[MS-PBEl] CdHg3S2Te2 [#160], -2% uniaxial strain along [1-100]: strain energy = 1.464 meV atom⁻¹, uniaxial stress σ (positive in tension) = -0.759 GPa
[SevenNet-l3i5+D3(BJ) (machine-learned potential)] C5H8BrIN2OSe [P-1]: softest optical mode frequency at q = 0 (negative if unstable) = 33.33 cm-1
[PBEsol] MoCo7 [#187]: Hill shear modulus = 129.2 GPa, E_VRH = 332.5 GPa, elastic stiffness c11 = 436.4 GPa, elastic stiffness c12 = 185.4 GPa, elastic stiffness c13 = 149.4 GPa, elastic stiffness c33 = 499.1 GPa
[HSE12s] Cr2Os [#227]: density of states within about 0.2 eV of the Fermi energy = 0.613 states/eV per atom
[rVV10] SrCdSCl2 [P2/m]: calculated E_gap = 1.6 eV
[r2SCAN] BaSrZr2O6 [#44], +2% uniaxial strain along [100], other dimensions held: strain energy = 4.597 meV atom⁻¹, uniaxial stress σ (positive in tension) = 5.389 GPa
[PBEsol] Ta2Au3 [#139]: V/N = 17 Å³ per atom
[HSE06] MoNi3 [#166]: V/N = 12 Å³ per atom; vs measured: MoNi3 (Pmmn): volume = 11.90 Å³/atom (diffraction)
[vdW-DF-C09] Pb3Cd2S5 [#160]: calculated E_gap = 1.1 eV
[HSE06] NbMoSe4 [P-3m1] (remark: doubtful: it includes the strain energy of another functional's geometry): heat of formation = -0.8 eV/atom
[r2SCAN50+SOC] C9H8INO2S [P-1], at 3 GPa: calculated E_gap = 5.7 eV
[PET-OMat-S (machine-learned potential)] YPd2Al3 [#191]: Hill shear modulus = 58.64 GPa, E_VRH = 149.9 GPa, elastic stiffness c11 = 178.7 GPa, elastic stiffness c12 = 65.96 GPa, elastic stiffness c13 = 79.55 GPa, elastic stiffness c33 = 213.4 GPa
[r2SCAN] YLuAl2O6 [#164]: CBM effective mass = 0.40 m_e
[PET-OMat-S (machine-learned potential)] Zn2LaAuTe4 [#10], at 2 GPa: V/N = 27 Å³ per atom
[HSE06] AgAlS2 [P3m1]: heat of formation = -0.8 eV/atom
[SevenNet-l3i5 (machine-learned potential)] Sc3IrO6 [#148]: elastic stiffness c44 = 55.25 GPa, isotropic Poisson ratio (VRH) = 0.363, longitudinal sound velocity v_l (polycrystalline) = 6.587 km s⁻¹, v_t (polycrystal) = 3.057 km s⁻¹, Θ_D (elastic) = 445.9 K
[HLE17] Sc6S2OSe6 [#44], -3.6% biaxial strain in the (001) plane: calculated E_gap = 2.5 eV
[r2SCAN] NbPd2 [#71]: distance from Pd to its farthest first-shell neighbor = 2.832 Å
[r2SCAN+rVV10] MnCoF6 [#148]: CBM effective mass = 4.77 m_e
[SevenNet-l3i5+D3(BJ) (machine-learned potential)] PtHgF6 [#148], on the lattice of NiHgF6: Hill shear modulus = 13.92 GPa, E_VRH = 38.88 GPa, elastic stiffness c11 = 91.86 GPa, elastic stiffness c12 = 59.48 GPa, elastic stiffness c13 = 53.42 GPa, elastic stiffness c33 = 63.55 GPa
[HISS] NiMo5 [#65]: calculated E_gap = 0.0 eV
[PBEsol] PbPdSe2O6 [#15]: CBM effective mass = 1.91 m_e
[HSE06] Hf3NbFe4 [#123]: calculated E_gap = 0.0 eV
[r2SCAN] Ga5AlAs4Sb2 [#156], -2.4% biaxial strain in the (0001) plane: cell parameter a = 4.009 Å, unit cell dimension c = 20.54 Å, D_calc = 5.338 g cm⁻³, average nearest-neighbor distance = 2.468 Å, minimum first-shell coordination distance d_min of Al = 2.451 Å, distance from Al to its farthest first-shell neighbor = 2.667 Å